First-principles data

Compound  Space group  Case  Theory  Calculated energy band gap [eV]  experimental value
K2CdGeSe4  I-42m  -  DFT-PBEsol  1.63  -
Ag2GeS3  Cc  +1% biaxial strain in the (010) plane, other dimensions held  hybrid DFT (HSE06)  1.53  unstrained Ag2GeS3 (Cmc21): band gap = 1.98 eV (optical absorption edge)
WTa2SiC4  P3m1  +1.6% biaxial strain in the (0001) plane, other dimensions held  OFR2  0.00  -
wurtzite BeTe  P6_3mc  at 2 GPa  DD-r2SCANH  3.15  BeTe (zinc blende, F-43m) at ambient pressure: band gap = 2.8 eV (300 K, indirect, optical reflection)
YLa3O  Pm-3m  at 0.5 GPa  AM05  0.00  -
PdZr2Si2  Immm  -  r2SCAN+SOC  0.00  -
IrTaSi  F-43m  -3% uniaxial strain along [111]  BEEF-vdW  0.74  -
YCu3Si2  Cmmm  -  hybrid DFT (HSE06)  0.00  -
AgCuZnTiSe4  I-4  -  hybrid DFT (HSE06)  1.62  -
Hf2ZrCaO7  C2  +2% biaxial strain in the (001) plane, other dimensions held  revM06  7.57  -
AlPt  P3m1  -  hybrid DFT (HSE06)  0.00  AlPt (cubic chiral B20 (FeSi type), P213): band gap = 0 eV (metallic, no gap)
BiBa4AsO8  Cmmm  -  DFT-PBEsol  1.46  -